r²SCAN+rVV10 run on HgSb4S8 (space group C2/c) finished: static εr = 116 [observed: static permittivity = 105 (livingstonite, along c, 295 K, at 10 GHz, varies 90-125 between specimens)]
hybrid DFT (HSE06) run on cubic diamond (C) finished: static εr = 6 [observed: static permittivity = 5.5 (diamond)]
DFT-PBEsol run on tetragonal Ag2KPS4 (space group No. 121) finished: formation enthalpy = -0.5 eV atom⁻¹
revTPSS run on marcasite-type RuP2 (space group Pnnm) finished: lattice parameter along the a axis = 5.112 Å, lattice constant b = 5.891 Å, cell parameter along the c axis = 2.856 Å [observed: a = 5.117, b = 5.891, c = 2.871 Å (diffraction, on the paper's own axes)]
vdW-DF3-opt2 run on Tb4GaSbS9 (space group Aea2) finished: formation enthalpy = -1.7 eV atom⁻¹
G0W0 from r²SCAN run on monazite-type O4SeSr, on the r2SCAN structure finished: calculated minimum direct band gap = 7.42 eV
HSE06+D3 run on K2Hg(CN)4 (space group Fd-3m) finished: lattice parameter along the a axis = 12.727 Å [observed: a = 12.79 Å (H1_1 (spinel type), diffraction)]
DFT (r2SCAN) run on cubic KO3Ta (space group No. 221) finished: stiffness matrix element C33 = 462 GPa, stiffness matrix element C44 = 108 GPa, stiffness matrix element C66 = 108 GPa [observed: C44 = 107.1 GPa]